Simulation summary

Compound & Space group & Case & expt. & Functional & Remark & Result \\
\hline
tetragonal ZrO$_{2}$ & - & [100], [001] shear strain component = +1.5% & ZrO2 (tetragonal, P42/nmc): smallest direct gap 5.87 eV (film, nanostructure, 5 nm layers in Al2O3 nanolaminate, Al2O3 absorption subtracted, optical transmission and reflection) & WC & - & calculated smallest direct gap 4.117 eV \\
GaNbO4 & C2/m & - & - & LDA & - & calculated smallest direct gap 4.043 eV \\
ordered In$_{0.5}$Ga$_{0.5}$BN$_{2}$ & #38 & +3.6% [010] uniaxial strain & - & GGA-PBEsol & - & calculated smallest direct gap 1.676 eV \\
zincblende AlN & - & under 16 GPa pressure & AlN (F-43m): smallest direct gap 5.93 eV (film, spectroscopic ellipsometry) & PBE0 & - & calculated smallest direct gap 7.227 eV \\
Ga$_{4}$BAs$_{5}$ & #160 & +1% [11-20] uniaxial strain & - & r²SCAN-L & doubtful: the gap is so narrow that the bands may be crossed or inverted & calculated smallest direct gap 0.089 eV \\
GaAlS$_{2}$Se & #8 & (100) biaxial strain, ε = +0.5% & - & HSE12 & - & calculated smallest direct gap 3.450 eV; energy relative to the unstrained cell 0.319 meV/atom; mean in-plane stress, positive in tension 0.436 GPa \\
ordered Hg$_{0.2}$Zn$_{0.8}$S$_{0.6}$Te$_{0.4}$ & #44 & - & - & DD-r²SCANH & - & calculated smallest direct gap 1.529 eV \\
ordered In$_{0.2}$Ga$_{0.2}$Al$_{0.6}$Sb & #44 & - & - & HSE & - & calculated smallest direct gap 1.281 eV \\
Ga8NP7 & P-4m2 & - & - & HSE12 & - & calculated smallest direct gap 1.709 eV \\
K$_{2}$TlAsI$_{6}$ & #146 & - & - & MS-PBEl & - & calculated smallest direct gap 1.641 eV \\
AlSCl & #160 & - & - & DSH & - & calculated smallest direct gap 6.410 eV \\
AgTlTe & #62 & +1.6% (001) biaxial strain, out-of-plane dimension fixed & - & HSE & - & calculated smallest direct gap 1.215 eV; energy relative to the unstrained cell 3.356 meV/atom; mean in-plane stress, positive in tension 1.116 GPa \\